DFT results

Compound, Space group, System, Functional, Remark, Result, experiment
Zr2NiBiP, P63/mmc, -, vdW-DF3-opt2, -, computed band-gap energy 0.0 eV, -
YZnAl, P63/mmc, -, PET-OMAD-S (machine-learned potential), -, average volume per atom 20 Å³ per atom, -
TlUF6, R-3, -, SevenNet-0 (machine-learned potential), -, min. optical phonon freq. at Γ (imag. as negative) 24.91 cm-1, -
HfTaSe3Te, P3m1, -, rVV10, -, heat of formation -0.9 eV/atom, -
SrYF5, C2/c, -, PET-MAD-S 1.6 (machine-learned potential), without LO-TO splitting, top zone-centre optical mode 470 cm-1, -
FeCo2Pt4Ni, P2/m, biaxially strained by +0.5% in the (100) plane, PBEsol, -, lattice constant a 4.508 Å; b-axis lattice constant 2.684 Å; c 8.846 Å; D_calc 16.06 g/cm3; average nearest-neighbour interatomic distance 2.621 Å; d_min(Ni–first shell) 2.623 Å, -
C2N2S, Pbca, biaxially strained by +3% in the (100) plane, r2SCAN+D3(BJ)-ATM, -, average volume per atom 18 Å³ per atom, unstrained C2N2S (Pbca): volume 18.88 Å³/atom (diffraction)
PuAl2, Fd-3m, -, r2SCAN, not the ground state, D(E) averaged from about 0.2 eV below to about 0.2 eV above EF 0.865 states/eV per atom; spin polarisation near the Fermi level 63.93 %; highest spin magnetic moment among all atomic sites 5.226 μB, -